Calculated properties

Compound & Space group & System & Theory & Volume [Å³/atom] & measured \\
\hline
CsNa₂Sc₃Se₆ & Cm, monoclinic & - & PET-OMat-S (machine-learned potential) & 26.5 & - \\
TiGeO₄ & I4̄m2, tetragonal & (001) in-plane biaxial strain of -1% & HSE06 & 10.8 & - \\
Pt₃RhCu₂Al₆ & I4mm, tetragonal & - & r2SCAN & 13.8 & - \\
GaAl₂PBi₂ & P3m1, trigonal & - & PET-OMAD-S (machine-learned potential) & 27.7 & - \\
ZnO & R3m & - & PBEsol+D3(BJ) & 11.5 & ZnO (P63mc): volume = 11.90 Å³/atom (293 K, diffraction) \\
AgHg₂BSe₄ & I4̄, tetragonal & - & LDA & 23.0 & - \\
ScCdNi4 & F-43m & - & WC & 13.0 & - \\
K₃Ag₃Sb₂ & R3̄m, rhombohedral & - & r2SCAN+SOC & 31.1 & - \\
SrGeNb₂O₈ & C2/m, monoclinic & - & r2SCAN & 15.0 & - \\
CsBi₂F₇ & Cmmm, orthorhombic & uniaxial [001] strain of +0.75% & HSE06 & 20.0 & - \\
InGa₂P₂Sb & Cm, monoclinic & - & HSE06 & 24.7 & - \\
mercurous tungstate (Hg₂WO₄) & C2/c, monoclinic & - & r2SCAN+rVV10 & 15.9 & - \\
SrCa₂O₃ & P3̄m1, trigonal & at 2 GPa & SOGGA11 & 15.3 & - \\
VWTaRu & F4̄3m, cubic & - & r2SCAN & 15.1 & - \\
SrLi₂SiTe₄ & I4̄2m, tetragonal & (001) in-plane biaxial strain of +2.4% & HSE06 & 30.7 & - \\
aluminum diboride (AlB₂) & P6/mmm, hexagonal & uniaxial [0001] strain of -0.5% & LDA & 8.2 & - \\
titanium disulfide (TiS₂) & P4₂/mnm, tetragonal & at 6 GPa & PBEsol & 17.9 & TiS2 (C2/m) at ambient pressure: volume = 39.12 Å³/atom (diffraction) \\
Ge2Sc & Fmmm & - & HISS & 18.4 & - \\
BaPt & R3̄m, rhombohedral & - & PET-OMat-S (machine-learned potential) & 38.9 & BaPt (P63/mmc): volume = 30.01 Å³/atom (293 K, diffraction) \\
HfSn₂S₅Se & P3m1, trigonal & - & HSE06+D3(BJ) & 22.0 & - \\
Cd3SnSe2Te2 & Fmm2 & - & HSE06 & 27.1 & - \\
Cs₂NaGaBr₆ & Fm3̄m, cubic & - & HSE06 & 33.6 & - \\
HgB₂C₈As₈ & P3̄m1, trigonal & - & HSE06+D3(BJ) & 25.4 & - \\
Cd₂HgZnSe₃S & Pmm2, orthorhombic & (001) in-plane biaxial strain of -2.4% & Stillinger-Weber (force field) & 25.1 & - \\